Calculated properties

According to r2SCAN meta-GGA, LiMg2AlS4 (Pmn21) has a magnetic moment per atom of 0.00 Bohr magnetons per atom.
According to r2SCAN meta-GGA, CsCuZrS3 (Cmcm) has a shear modulus of 29 GPa and an E-modulus of 71 GPa.
At the r2SCAN meta-GGA level, CaRhSn (Pnma) shows a formation energy of -0.75 eV per atom.
According to derived from HSE06, and from a hydrogen-like model (on r2SCAN+rVV10's band mass), and from the study of a defect (r2SCAN+rVV10, against HSE06's band edges), N_C in ordered Ba1.5Sr0.5C3 (P21) has an ionised-donor formation energy ΔEf at the CB minimum of 0.41 eV.
At the r2SCAN meta-GGA level, the (110) surface of Co5Al4Si (P4/mmm) shows a surface energy per unit area of 2.13 J/m^2.
According to r2SCAN meta-GGA, triiron tetraselenide (Fe3Se4) (C2/m) (remark: the magnetic order is undecided) has a largest atom-resolved magnetic moment of 3.30 μ_B, a volume magnetization μ0M of 0.00 T, a Fermi-level spin polarization magnitude of 0.00 % and an energy by which FM order is favored over the best competing order of -158 meV per magnetic atom. As measured, Fe3Se4 (C2/m) has an ordered moment of 2.89 μB (monoclinic Cr3S4 type, powder, for Fe, 4.2 K, neutron diffraction) and a saturation magnetisation of 0.101 T (monoclinic, NiAs type with ordered vacancies, single crystal, 90 K, torque).
At the r2SCAN meta-GGA level, NiCu4Zn4 (I4/mmm) shows a theoretical VBM–CBM gap of 0.00 eV.
At the r2SCAN meta-GGA level, the (001) surface of NaHf2Ta4Bi2 (Pmmm) (remark: on (001), nearest to Bi and Hf) shows a DFT-r2SCAN reaction barrier for H2 dissociation starting from the free molecule and clean surface of 0.72 eV and a r2SCAN saddle-point energy for H2 dissociation of 0.72 eV.
At the r2SCAN+rVV10 level, Cs6Ta3Ni3Zn4As10 (P-4m2) shows an exfoliation energy per unit area of 9.4 meV Å⁻².
At the r2SCAN meta-GGA level, YTi7N8 (Fm-3m) shows a density of 5.53 g/cm3, an energy relative to the most stable decomposition products of 93 meV atom⁻¹, a cohesive energy Ec of 6.55 eV per atom and an electronic DOS g(EF) of 0.41 per eV per atom.
At the r2SCAN+rVV10 level, KSn30TcSe32 (P1) shows a magnetic moment per atom of 0.00 Bohr magnetons per atom.
At the r2SCAN meta-GGA level, Hf3C2Sb2 (P-3m1) shows a formation energy of -0.82 eV per atom.
According to r2SCAN meta-GGA, SnGe2O6 (P42/mnm) has a hole self-trapping energy of 0.20 eV and a separation between the STH level and the top of the valence band of 1.21 eV.
At the the study of a defect in DD-RSH-CAM (with r2SCAN's lattice and size correction) level, N_O in inverse spinel magnesium gallium oxide (P4122) shows a donor level below the CBM (DD-RSH-CAM) of 3.86 eV, a defect acceptor level above the VBM (DD-RSH-CAM) of 3.80 eV and a min(ET − EV, EC − ET) for the deepest defect level in DD-RSH-CAM of 2.59 eV.
At the r2SCAN meta-GGA level, SiC (P3) shows a volume per atom of 10.5 A^3/atom. When SiC (R3m) is measured, the volume is 10.33 Å³/atom (diffraction).
At the r2SCAN meta-GGA level, Sr2Ni2GeP (Aem2) shows a shear modulus of 33 GPa and an E-modulus of 86 GPa.